Computed values

With HSE06@PBE, we obtain for TlSe-type InTlSe2(101) surface (10.4 Å thick) a computed smallest direct gap of 1.881 eV. Experiment gives bulk InTlSe2 (TlSe type, I4/mcm) a smallest direct gap of 1.36 eV (single crystal, forbidden direct transition fit, optical absorption).
Calculations on Al2GaSbAs2 (P3m1, trigonal) with HSEsol yield a computed smallest direct gap of 0.580 eV.
Calculations on the (111) surface of CaF2 (Fm-3m) (6.4 Å film) with DFT-LDA yield a computed smallest direct gap of 6.699 eV. In the lab, bulk CaF2 (Fm-3m) shows a smallest direct gap of 12.1 eV (far-UV reflectance).
With HSE06@PBE, we obtain for a sheet of BaSnF4 (P4/nmm) (2 layers) a computed smallest direct gap of 4.341 eV.
With HSE06 hybrid DFT, we obtain for orthorhombic TaNaO3 (Pnma, orthorhombic) a computed smallest direct gap of 4.093 eV. Experiment gives it a band gap of 4.0 eV (orthorhombic perovskite).
Calculations on TiCu4S4(001) surface (I-42m, tetragonal) (10.7 Å thick) with DFT (PBE) yield a computed smallest direct gap of 1.347 eV.
Calculations on the (10-10) surface of wurtzite MgTe (P63mc) (4.0 Å film) with SCAN yield a computed smallest direct gap of 3.457 eV. When bulk MgTe (β, wurtzite, P63mc) is measured, the band gap is 3.49 eV (direct).
Calculations on W2S3Se (Cm, monoclinic) with DFT (PBEsol) yield a computed smallest direct gap of 1.521 eV.
With HSE06@PBE, we obtain for 3C-SiC(110) surface (slab thickness 6.2 Å, H-passivated) a computed smallest direct gap of 3.431 eV. When bulk SiC (cubic, F-43m) is measured, the smallest direct gap is 6.0 eV (300 K).
With HSEsol, we obtain for ZnHgTe2(11-20) surface (P3m1, trigonal) (6.8 Å thick) a computed smallest direct gap of 2.097 eV.
With DFT (PBE), we obtain for β-Si3N4(0001) surface (P63/m, hexagonal) (4.4 Å thick) a computed smallest direct gap of 1.341 eV. Measurements on bulk Si3N4 (c (cubic), Fd-3m) find a band gap of 4.8 eV.
Calculations on Ga5InAs6(010) surface (Cm, monoclinic) (12.2 Å thick) with PBE0@PBE yield a computed smallest direct gap of 2.180 eV.